Computed values

compound  space group  case  measured  method  V/N [A^3/atom]
Ga₂In₂TeSe₂S  No. 8  -  -  HSE06+D3(BJ)  26.5
CsLiI2  P4/nmm  +1.5% uniaxial strain along [001]  -  DFT-r2SCAN  42.6
Cu₄Pd  No. 87  under uniaxial strain of +2.25% in the [001] direction  unstrained Cu4Pd (P42/m): volume 12.44 Å³/atom (diffraction)  MEAM (force field)  12.0
Ca4ClF7  Pm  -  -  BLYP+D3  15.6
rocksaline MoMgN₂  -  +0.8% isotropic strain within the (112̄0) plane  unstrained MoMgN2 (P63/mmc): volume 9.68 Å³/atom (298 K, diffraction)  SCAN  9.7
Zn₃Cd₂HgTe₆  No. 156  -  -  DFT-PBEsol  31.0
Hg₄S₂SeTe  No. 82  -  -  PET-MAD-S 1.6 (machine-learned potential)  29.2
SnPbSeS  No. 25  -  -  DFT-PBEsol  26.1